With HSE06 hybrid DFT, we obtain for the (110) face of strontium pyrotantalate (space group C2/m) (11.2 Å film) a computed band gap of 5.46 eV. In the lab, bulk Sr2Ta2O7 (Cmcm) shows a band gap of 4.55 eV (powder).

With PBEsol+DMFT, we obtain for FeRh2Al8 (space group Immm) (remark: not the ground state) a computed band gap of 0.00 eV.

Calculations on a (100) film of Sn2ZnPdSr (about 9 Å thick (on the ordered crystal's own axes)) with HSE12s+SOC yield a computed band gap of 0.00 eV.

With BLYP, we obtain for the (010) face of In3Ni7 (space group C2/m) (3.8 Å film) a computed band gap of 0.00 eV.

With HSE06 hybrid DFT, we obtain for the (110) face of In2GeTe (space group I-42d) (6.8 Å film) a computed band gap of 0.87 eV.

With HSE06 hybrid DFT, we obtain for the (110) face of cotunnite (lead(II) chloride) (space group Pnma) (7.2 Å film) a computed band gap of 4.33 eV. Measurements on PbCl2 (Pnma) find a band gap of 4.86 eV (probably a direct gap, at an unstated temperature, from optical spectra, on microcrystals embedded in NaCl).

Calculations on the (11-20) face of AlGaPd6Ba2 (space group R-3) (6.6 Å film) with HISS yield a computed band gap of 0.00 eV.

With r2SCAN meta-GGA, we obtain for the (100) face of AuPt2Ca3 (space group Cmmm) (4.9 Å film) a computed band gap of 0.00 eV.